Simulation summary

LaCuW2O8 (P-1)
functional: r²SCAN
shear modulus: 38 GPa
Young's modulus: 101 GPa

ZnAlON (P3m1)
functional: r²SCAN
volume: 11.0 Å³ per atom

ordered W0.5Mo0.5O3 (P-1)
functional: r²SCAN+U
remark: without LO-TO splitting
highest zone-center phonon frequency: 1052 cm⁻¹

diholmium tritelluride (Fddd)
functional: HSE06
remark: 4f levels left out
computed least direct gap: 1.07 eV
computed band gap with spin-orbit coupling: 0.75 eV

α-silver gallate(01-12) surface (R-3m)
functional: r²SCAN
ionization potential: 5.49 eV

CuTi2BSe2 (P3m1)
functional: r²SCAN
bulk modulus: 117 GPa

Li4Mg12Al4SiAs12 (I23)
functional: HSE06
net magnetic moment: 0.00 μB per atom

wurtzite zinc telluride (P6_3mc)
functional: HSEsol
computed least direct gap: 2.27 eV
computed band gap with spin-orbit coupling: 1.95 eV
density: 5.73 g/cm³
energy above competing phases: 5 meV/atom
experimental value: ZnTe (P63mc): band gap 2.3 eV (nanostructure, micro-photoluminescence of single nanowires at room temperature); ZnTe (cubic, F-43m): density 5.72 g/cm³ (298 K)

π-dysprosium orthoborate, temperature: 300
functional: r²SCAN
lattice thermal conductivity in its best direction at 300 K by the Boltzmann equation in r2SCAN: 7.68 W/(m K)
mean lattice thermal conductivity with one isotope of each element at 300 K by the Boltzmann equation in r2SCAN: 6.68 W/(m K)
share of the heat-carrying phonons' scattering that is by four-phonon collisions at 300 K by the Boltzmann equation in r2SCAN: 5.0 %
free path beyond which half of the heat is carried at 300 K by the Boltzmann equation in r2SCAN: 95.3 nm
lattice thermal conductivity along a at 300 K by the Boltzmann equation in r2SCAN: 6.22 W/(m K)
lattice thermal conductivity along b at 300 K by the Boltzmann equation in r2SCAN: 6.06 W/(m K)

CaMgSn3O8 (P63mc)
functional: HSE06
net magnetic moment: 0.00 μB per atom

Cu2ZnO4 (I4_1/amd)
functional: r²SCAN+U
bulk modulus: 99 GPa

Ca2Mg(CO3)3 (C222_1)
functional: r²SCAN
net magnetic moment: 0.00 μB per atom

NaZn2(HPO4)(PO4) (P-1)
functional: r²SCAN+rVV10
volume: 12.5 Å³ per atom
experimental value: volume 12.90 Å³/atom (297 K, diffraction)

Al4Zr3O12 (P4/nbm)
functional: HSE06
computed band gap: 5.17 eV

La4ON2 (R-3m)
functional: r²SCAN
ratio of the second-greatest to the greatest of the three principal plasma energies: 1
share of sunlight that a flat surface absorbs: 47 %
transmittance of daylight through a film 10 nm thick: 72 %
plasmonic quality −ε1/ε2 at 633 nm: 0.75
reflectance at 633 nm: 53 %
contrast of the reflectance between polarisations at 633 nm: 2 points

ordered In0.5Ga0.5As0.25P0.75(30-1) surface (C2)
functional: r²SCAN
surface energy: 0.74 J/m²

lithium hydride (F-43m)
functional: r²SCAN
density: 0.66 g/cm³
energy above competing phases: 52 meV/atom
cohesive energy: 2.37 eV/atom
experimental value: LiH (Fm-3m): density 0.775 g/cm³ (298 K, X-ray lattice constant), cohesive energy 467.56 kJ/mol (standard enthalpy of atomisation at 298 K)

Sn5S6(110) surface (C2/m)
functional: r²SCAN+rVV10
work function: 4.60 eV

TlAgTe2(211) surface (I-42d)
functional: r²SCAN+rVV10
surface energy: 0.39 J/m²

GaZr6N4 (Cmcm)
functional: phonons alone in r²SCAN, at 300 K
mean free path of electrons at 300 K in r2SCAN: 3.2 nm

CsMgH3 (P6_3/mmc)
functional: HSE06
computed band gap: 3.89 eV

Mg2Cu3Zn (P6_3/mmc)
functional: r²SCAN
formation energy: -0.18 eV per atom

YB (P63/mmc), spin-orbit: if heavy
functional: isotropic Eliashberg theory in r²SCAN
superconducting temperature by isotropic Eliashberg theory in r2SCAN, with any correction for spin-orbit coupling: 3.8 K

Ti6Os5Cd (P4/mmm)
functional: GGA-PBEsol
shear modulus: 114 GPa
Young's modulus: 291 GPa

BaMn2O3 (Immm)
functional: r²SCAN+U
bulk modulus: 113 GPa

Ge2Te3 (R-3)
functional: r²SCAN+rVV10
shear modulus: 10 GPa
Young's modulus: 25 GPa

Cs8SnSb4 (Fd-3m)
functional: HSE06
computed least direct gap: 0.55 eV
computed band gap with spin-orbit coupling: 0.46 eV

tetragonal Pt3Al (P4/mbm)
functional: Eliashberg theory (on r²SCAN's linear response, with PBEsol's spin-orbit correction)
Sommerfeld coefficient γ in r2SCAN, with any correction for spin-orbit coupling: 7.63 mJ/(mol K²)
superconducting temperature by anisotropic Eliashberg theory in r2SCAN, with any correction for spin-orbit coupling: 0.0 K
electron-phonon coupling λ: 0.38
superconducting temperature by isotropic Eliashberg theory in r2SCAN, with any correction for spin-orbit coupling: 0.0 K
product of λ and the phonons' mean square energy in r2SCAN, with any correction for spin-orbit coupling: 75 meV²
logarithmic mean energy of the phonons that couple: 11.4 meV

Po2Te3(10-11) surface (P3_121)
functional: r²SCAN+rVV10
remark: may be polar
surface energy: 0.33 J/m²

Sr3PbO4 (R3m)
functional: HSE06 with spin-orbit coupling where it matters, at 300 K
density-of-states mass of the holes in HSE06: 0.63 mₑ

Hf4AsN4Br2 (R-3m)
functional: r²SCAN+D4
bulk modulus: 71 GPa

ErBiO4 (P2/c)
functional: r²SCAN
lattice thermal conductivity along a at 300 K by the Boltzmann equation in r2SCAN: 3.31 W/(m K)
lattice thermal conductivity along b at 300 K by the Boltzmann equation in r2SCAN: 2.41 W/(m K)
lattice thermal conductivity along c at 300 K by the Boltzmann equation in r2SCAN: 2.95 W/(m K)
free path beyond which half of the heat is carried at 300 K by the Boltzmann equation in r2SCAN: 7.5 nm
mean lattice thermal conductivity with one isotope of each element at 300 K by the Boltzmann equation in r2SCAN: 2.90 W/(m K)
share of the heat-carrying phonons' scattering that is by four-phonon collisions at 300 K by the Boltzmann equation in r2SCAN: 10.3 %